First-principles data

| formula | symmetry | case | observed | theory | remark | result |
|---|---|---|---|---|---|---|
| stolzite (lead tungstate) | - | - | optical gap = 3.8 eV (Urbach fit of room-temperature absorption edge) | LC-ωPBE | - | computed lowest direct bandgap 9.390 eV |
| Mo₂WNi₃AlGe₂ | Pm | - | - | HSE | doubtful: it includes the strain energy of another functional's geometry | formation enthalpy -0.08 eV/atom |
| intermetallic Ni₃CuAl₆ | P3m1 | - | - | r²SCAN | - | cell parameter a 4.033 Å; unit-cell edge length c 9.746 Å; calculated density 4.856 g/cc; mean nearest-neighbor separation 2.409 Å; minimum distance from Cu to its nearest neighbors 2.478 Å; maximum distance from Cu to its first-shell neighbors 2.728 Å |
| InAl3P3As | P3m1 | on the lattice of GaAl3P3As | - | MACE-MPA-0 (machine-learned potential) | - | bulk modulus B 103 GPa |
| Fe3Co4Pd3 | P3m1 | - | - | HSEsol | - | computed energy gap 0.00 eV |
| intermetallic Ti₈FeCo₃In₄ | P1 | under 12 GPa | - | r²SCAN | - | cell parameter a 6.003 Å; unit-cell parameter b 6.210 Å; unit-cell edge length c 7.423 Å; calculated density 7.304 g/cc; mean nearest-neighbor separation 2.406 Å; minimum distance from In to its nearest neighbors 2.628 Å |
| intermetallic OsNi₁₂Ga₃ | P4/mmm | - | - | GGA-PBEsol | - | volume 11.0 Å³/atom |
| CuAuLi8 | I41/a | - | - | HSE12s | - | volume 16.6 Å³/atom |
| TlGaSeTe | P6̄m2 | - | - | DFT-LDA | - | formation enthalpy -0.21 eV/atom |
| scandium titanium zinc nitride (Sc₂TiZnN) | P4/mmm | - | - | PET-OMat-S (machine-learned potential) | - | C44 80.18 GPa; Poisson's ratio (Hill) 0.212; aggregate compressional wave velocity V_P 7.128 km/s; polycrystalline shear wave velocity 4.308 km/s; Debye temperature from elastic constants 563.3 K |
| magnesium oxide | Fm3̄m | - | band gap = 7.77 eV | GGA-PBEsol | - | computed energy gap 4.65 eV |
| CsCr5S8 | C2/m | at 0.5 GPa | - | PBEsol+DMFT | - | largest long-lived d-shell local moment in the paramagnetic state 3.073 μB; largest unscreened (instantaneous) d-shell local moment 3.293 μB |
| Cd₃Zn₄SSe₆ | Cm | under uniaxial strain of -0.75% in the [010] direction | - | PET-OMat-S (machine-learned potential) | - | ΔE vs. the undeformed cell 0.256 meV atom⁻¹; σ_uniaxial (tensile > 0) -0.439 GPa |
| Cd₂SnSe₃S | Cm | uniaxially strained by +3.6% along [001], zero transverse strain | - | PET-MAD-S 1.6 (machine-learned potential) | - | ΔE vs. the undeformed cell 6.450 meV atom⁻¹; σ_uniaxial (tensile > 0) 1.912 GPa |
| manganese hexafluorotitanate | P1̄ | - | - | GGA-PBEsol | - | magnetic moment per atom 0.00 μ_B/atom |
| intermetallic Ru₂ZnGa | I4/mmm | fixed Fe₂ZnGa cell | - | GGA-PBEsol | - | DOS within ~0.4 eV of E_F 0.865 states/eV per atom |
| intermetallic RhAgCu₆ | Pmm2 | - | - | PET-OMat-S (machine-learned potential) | - | Voigt–Reuss–Hill shear modulus 43.68 GPa; isotropic Young's modulus in the Voigt–Reuss–Hill (VRH) scheme 118.9 GPa; highest zone-center phonon frequency of the computed cell 249.4 cm^-1; Poisson's ratio (Hill) 0.361; aggregate compressional wave velocity V_P 4.609 km/s; polycrystalline shear wave velocity 2.146 km/s |
| Ga2Se3S2 | Cm | - | - | HSE | - | Debye temperature from elastic constants 238.6 K |
| Co8Pd3 | C2/m | - | - | SevenNet-0 (machine-learned potential) | without LO-TO splitting | top zone-centre optical mode 227 cm^-1 |
| PbBiPO₆ | P312 | fixed BaBiPO₆ cell | - | SevenNet-0 (machine-learned potential) | - | C44 15.35 GPa; Poisson's ratio (Hill) 0.334; aggregate compressional wave velocity V_P 3.937 km/s; polycrystalline shear wave velocity 1.966 km/s; Debye temperature from elastic constants 265.5 K |
| Pb₇S₅SeTe | R3m | - | - | GGA-PBEsol | doubtful: the gap is so narrow that the bands may be inverted | hole effective mass (harmonic mean over directions) 0.105 m_0 |
| strontium cadmium indium germanide (SrCd₂InGe) | I4mm | - | - | BEEF-vdW | - | DOS within ~0.2 eV of E_F 0.247 states/eV per atom |
| barium manganese arsenide (BaMnAs) | P4/nmm | fixed BaMnP cell | - | MS2 | - | magnetic moment per atom 0.63 μ_B/atom |
| C4H10N2O2 | Pnma | -0.8% biaxial strain in the (100) plane | - | PBEsol+D3(BJ) | - | m_e* 2.18 m_0 |
| zinc metasilicate ilmenite | - | ε_biax = -1% in the (101̄0) plane | - | r²SCAN | doubtful | hole effective mass (harmonic mean over directions) 1.997 m_0 |
| C₄H₁₂F₄O₂Se₂Sn₂ | P1̄ | - | - | HSE06+D3 | doubtful: the cell may not be fully relaxed | m_e* 1.38 m_0 |
| hexagonal close-packed nickel | - | under uniaxial strain of +3% in the [0001] direction | unstrained Ni (fcc, Fm-3m): saturation moment per atom = 0.606 μB (0 K) | WC | - | magnetic moment per atom 0.61 μ_B/atom |
| Sb₆SeS₅ | P1 | under 0.5 GPa | - | rev-vdW-DF2 | - | DOS within ~0.4 eV of E_F 0.175 states/eV per atom |
| CaGe₄O₉ | C2 | (010) in-plane biaxial strain of +1%, no out-of-plane cell relaxation | - | GGA-PBEsol | doubtful | hole effective mass (harmonic mean over directions) 3.762 m_0 |
| LaAu4Ge3 | P4/mmm | - | - | r²SCAN | - | volume 20.4 Å³/atom |
| Cr3FeS4 | I-42m | - | - | HISS | - | computed energy gap 0.00 eV |
| B1 strontium oxide | - | - | formation enthalpy = -141 kcal/mol (rock salt) | HSE | - | formation enthalpy -2.80 eV/atom |